Within r2SCAN+rVV10, ordered In0.25Ga0.75P [R3m, No. 160] is found to have a m_e* of 0.17 m_0. lanthanum scandate [R-3c, No. 167] was studied in DFT (PBEsol), where its average volume per atom equals 13.0 A^3/atom. When LaScO3 (Pnma) is measured, the volume is 13.31 Å³/atom (diffraction). Within DFT (PBEsol), Na1 Sn3 [Pm-3m, No. 221] is found to have a N(E) within ~0.2 eV of E_F of 0.430 states/eV per atom, an isotropic shear modulus μ (Hill approximation) of 12.89 GPa, an isotropic Young's modulus in the Voigt–Reuss–Hill (VRH) scheme of 35.25 GPa, a C11 of 57.30 GPa, a C12 of 37.72 GPa and a C44 of 15.50 GPa. Co2 Zr1 [Fd-3m, No. 227] (+1.5% (001) biaxial strain) was studied in PET-OMat-S (machine-learned potential), where its average volume per atom equals 13.9 A^3/atom. Experiment gives unstrained Co2 Zr1 (Fd-3m) a volume of 13.89 Å³/atom (diffraction). Within DFT (PBE), GaVO4 [Cmmm] is found to have an average volume per atom of 10.3 A^3/atom. Within optB88-vdW, Al1 Ge2 Ti3 [P6_3/mmc, No. 194] is found to have a N(E) within ~0.4 eV of E_F of 0.586 states/eV per atom. Within PET-MAD-S 1.6 (machine-learned potential), ordered InP0.5As0.5 [C2, No. 5] is found to have a lowest optical phonon frequency at Γ (imaginary shown as negative) of 54.43 cm^-1. Within DFT (PBEsol), Na1 Ni1 Te2 [C2/c, No. 15] is found to have an enthalpy of formation of -0.33 eV/atom. Within PET-MAD-S 1.6 (machine-learned potential), Ta3AlC2 MAX phase (ε_[0001] = +1%, uniaxial) is found to have an average volume per atom of 13.2 A^3/atom. In the lab, unstrained Ta3AlC2 (P63/mmc) shows a volume of 13.18 Å³/atom (293 K, diffraction). A 2D sheet of thallium gallium telluride was studied in DFT (PBEsol) (remark: doubtful), where its valence band maximum below the vacuum level equals 4.74 eV. Within PET-OMAD-S (machine-learned potential), ordered KBr0.75Cl0.25 [Pm-3m, No. 221] is found to have an enthalpy of formation of -1.87 eV/atom. Al2 B2 Mo1 [Imm2, No. 44] was studied in MACE-MPA-0 (machine-learned potential), where its lowest optical phonon frequency at Γ (imaginary shown as negative) equals 65.14 cm^-1. Within MACE-MPA-0 (machine-learned potential), NbO2 [Fm-3m] is found to have an enthalpy of formation of -2.42 eV/atom. When NbO2 (I41/a) is measured, the formation enthalpy is -799.3 kJ/mol (298 K). Within DFT (LDA), B3 N4 Sb1 [Pmm2, No. 25] (remark: doubtful: it includes the strain energy of another functional's geometry) is found to have an enthalpy of formation of -0.18 eV/atom. Within PBE+D3(BJ), Cd1 Pb1 S1 Se1 [P-6m2, No. 187] (external pressure of 3 GPa) is found to have a lattice parameter along the a axis of 4.658 Å, a length of lattice vector c of 12.47 Å, a mass density of 6.104 g/cm³, an average nearest-neighbor distance of 2.637 Å, a distance from sulfur to the closest atom in its first coordination shell of 2.580 Å and a longest S–X distance (X = first-shell neighbor) of 2.692 Å. Within DFT (r2SCAN), Cr1 Mo3 N4 [C2/m, No. 12] is found to have a N(E) within ~0.4 eV of E_F of 0.408 states/eV per atom and a max. atomic spin moment m_s of 2.017 Bohr magnetons. AgAuSe [Cmcm] was studied in DFT (PBEsol), where its enthalpy of formation equals 0.07 eV/atom. Within DFT (PBEsol), Pb2P2O7 [P21/c] (+1.5% biaxial strain in the (001) plane) is found to have an average volume per atom of 15.9 A^3/atom. Measurements on unstrained Pb2P2O7 (P-1) find a volume of 13.86 Å³/atom (diffraction). Nb1 Se2 Te2 W1 [P3m1, No. 156] ((0001) plane strained biaxially by -3%, remaining dimensions unchanged) was studied in DFT (LDA), where its N(E) within ~0.2 eV of E_F equals 0.783 states/eV per atom, its energy relative to the unstrained structure equals 26.16 meV per atom and its mean in-plane stress σ_∥ (positive = tensile) equals -6.085 GPa. F3 Na2 [R-3c, No. 167] was studied in DFT (PBEsol), where its average volume per atom equals 14.1 A^3/atom. Within PET-OMat-S+D3(BJ) (machine-learned potential), YAlN2 [P3m1] is found to have an isotropic shear modulus μ (Hill approximation) of 36.87 GPa, an isotropic Young's modulus in the Voigt–Reuss–Hill (VRH) scheme of 101.3 GPa, a C11 of 194.3 GPa, a C12 of 86.05 GPa, a C13 of 107.5 GPa and a C33 of 213.4 GPa. arsenic pentaselenide [Fdd2, No. 43] was studied in HSE03, where its calculated direct band gap equals 2.195 eV. Within PET-OMAD-S (machine-learned potential), Cu1 Ga1 S1 Se1 [Pmm2, No. 25] is found to have an average volume per atom of 19.8 A^3/atom. Within PET-OMAD-S (machine-learned potential), ordered Mg0.4Zn0.6O [R-3m, No. 166] (ε_[11-20] = -1%, uniaxial) is found to have an average volume per atom of 9.5 A^3/atom.